How well do first-principles methods describe rock-salt SrO (Fm-3m)?

Bulk modulus. Calculations give 93.8 GPa with r²SCAN, 93.2 GPa with PBE0, 95.7 GPa with r2SCANh, 104.4 GPa with LDA, 78 GPa with revPBE, 89.5 GPa with AM05, 92.6 GPa with HSE06, 93.93 GPa with PBEsol, 90.97 GPa with rev-vdW-DF2, 75.7 GPa with RPBE, 89.1 GPa with revTPSS, 89 GPa with r2SCAN, Reuss's bound at 300 K, 92 GPa with optB88-vdW and 76.12 GPa with rigid-ion Morse (force field). Measurements give 89.28 GPa (298 K, isothermal).

TO phonon. Calculations give 203 cm⁻¹ with PBEsol, 206 cm⁻¹ with revTPSS, 209 cm⁻¹ with PBE0, 206 cm⁻¹ with revPBE+D3, 219 cm⁻¹ with HSEsol, 230 cm⁻¹ with HSE06+D3, 216 cm⁻¹ with LDA, 194 cm⁻¹ with AM05, 211 cm⁻¹ with rev-vdW-DF2, 189 cm⁻¹ with PBE, 224 cm⁻¹ with r2SCAN0, 211 cm⁻¹ with rVV10, 207 cm⁻¹ with HSE06 and 214 cm⁻¹ with r²SCAN. Measurements give 229 cm⁻¹.

Grüneisen parameter at 300 K. Calculations give 1.7 with PBE, 1.513 with PET-OMAD-S (machine-learned potential), 1.639 with PBEsol, 1.64 with first-order quasi-harmonic phonons in HSE06 (with r2SCAN's k-mesh correction), 1.588 with r²SCAN, 1.58 with r2SCAN, quasi-harmonic to first order and 1.558 with LDA. Experiment gives 1.74, 1.68 (rock-salt, thermodynamic, from thermal expansion, compressibility and specific heat), 1.694 (rock salt, 298 K, thermodynamic, from expansion, bulk modulus and heat capacity) and 1.733 (rock salt, 296 K, thermodynamic, from expansion, bulk modulus and heat capacity).

Direct gap. Calculations give 5.63 eV with PBE0, 5.84 eV with PBE0@PBE, 5.31 eV with GW (G0W0@r2SCAN), 6.43 eV with DD-RSH-CAM with spin-orbit coupling, on the r2SCAN structure, 5.04 eV with GW (G0W0@PBE), 5.78 eV with GW (G0W0@HSE06), 5.00 eV with mBJ, 3.37 eV with PBE+D3(BJ), 3.41 eV with PBE, 3.88 eV with r²SCAN, 3.90 eV with rSCAN, 5.13 eV with GW (G0W0@PBEsol), 5.47 eV with GW (G0W0@LDA) and 4.88 eV with HSE06. Measurements give 5.79 eV (smallest direct gap, NaCl structure, 2 K, at X) and 5.79 eV (smallest direct gap, at X, at an unstated temperature, by optical measurements, on a single crystal).

Band gap. Calculations give 3.20 eV with PBEsol, 5.36 eV with GW (G0W0@LDA), 3.80 eV with r²SCAN, 5.75 eV with evGW0, 4.77 eV with HSE06, 4.91 eV with mBJ, 5.53 eV with PBE0, 5.03 eV with GW (G0W0@PBEsol), 4.93 eV with GW (G0W0@PBE), 5.64 eV with GW (G0W0@HSE06), 5.44 eV with mTASK, 5.61 eV with G0W0@r2SCAN, on the r2SCAN structure, 3.14 eV with LDA and 5.62 eV with G0W0@r2SCAN. Measurements give 5.9 eV (rock-salt), 5.8 eV, 6.0 eV (NaCl type, approximate) and 5.7 eV.

Longitudinal speed of sound. Calculations give 5.689 km/s with PBE, 5.877 km/s with PET-MAD-S 1.6+D3(BJ) (machine-learned potential), 5.997 km/s with LDA, 5.758 km/s with PBE+D3, 6.08 km/s with optB88-vdW, 5.956 km/s with r2SCAN+D3(BJ), 5.834 km/s with PBEsol, 5.742 km/s with MACE-MPA-0 (machine-learned potential), 5.802 km/s with PBE+D3(BJ), 5.797 km/s with optPBE-vdW, 5.102 km/s with rigid-ion Morse (force field), 5.902 km/s with r²SCAN, 5.89 km/s with r2SCAN, from the elastic constants and 5.782 km/s with vdW-DF2. Measurements give 5.77 km/s (rock salt, polycrystal), 5.761 km/s (240 K, Hill average of single-crystal elastic constants), 5.771 km/s (rock salt, single crystal, 298 K, Hill average from single-crystal constants, ultrasonic pulse) and 5.674 km/s (rock salt, single crystal, 300 K, Hill average from single-crystal constants, ultrasonic pulse).

Electronic dielectric constant. Calculations give 3.75 with revPBE, 3.79 with PBE, 3.58 with r2SCAN with independent particles and r2SCAN's gap, on the r2SCAN structure, 3.86 with PBEsol, on the structure from r2SCANh, 3.87 with PBEsol, 3.52 with r²SCAN, 3.66 with BLYP, 3.8 with PBE+D3, 3.521 with r2SCAN+D3(BJ)-ATM, 3.36 with HSE06, 3.88 with LDA, 3.519 with r2SCAN+D4, 3.23 with HSE06 with independent particles, by independent particles on HSE06's bands and 3.35 with PBE0. Experiment gives 3.31 (NaCl type).

Density. Calculations give 5.087 g/cm³ with PBEsol, 5.03 g/cm³ with optB86b-vdW, 5.18 g/cm³ with HSEsol, 5.042 g/cm³ with r2SCAN+D3(BJ), 5.253 g/cm³ with LDA, 5.01 g/cm³ with r²SCAN, 5.08 g/cm³ with vdW-DF-cx, 4.996 g/cm³ with rev-vdW-DF2, 4.88 g/cm³ with PBE, 5.06 g/cm³ with SCAN, 5.03 g/cm³ with r2SCANh, 5.03 g/cm³ with PBE0, 5.07 g/cm³ with r2SCAN+rVV10 and 5.03 g/cm³ with HSE06. Experiment gives 4.99 g/cm³ (cubic, single crystal, 300 K).

Lattice constant a. Calculations give 5.153 Å with PBE0, 5.169 Å with r²SCAN, 5.203 Å with B3LYP, 5.139 Å with r2SCAN+D3, 5.165 Å with optB88-vdW, 5.196 Å with PBE, 5.147 Å with vdW-DF3-opt2, 5.134 Å with PBEsol, 5.154 Å with rev-vdW-DF2, 5.103 Å with HSEsol, 5.066 Å with LDA, 5.197 Å with rVV10, 5.155 Å with revPBE+D3 and 5.155 Å with HSE06. Experiment gives 5.15 Å (rock salt) and 5.14 Å.

Shear modulus. Calculations give 66.68 GPa with PBEsol+D3(BJ), 55.41 GPa with PBE, 64.16 GPa with LDA, 59.07 GPa with HSE06, 57.48 GPa with SevenNet-l3i5+D3(BJ) (machine-learned potential), 60.9 GPa with MS2, 61.14 GPa with PET-MAD-S 1.6+D3(BJ) (machine-learned potential), 59.6 GPa with PBE0, 55.85 GPa with PET-OMAD-S (machine-learned potential), 59.6 GPa with PBEsol, 59.96 GPa with r²SCAN, 57.8 GPa with revPBE+D3, 58.1 GPa with rVV10 and 53.6 GPa with BLYP. Measurements give 58.1 GPa (298 K).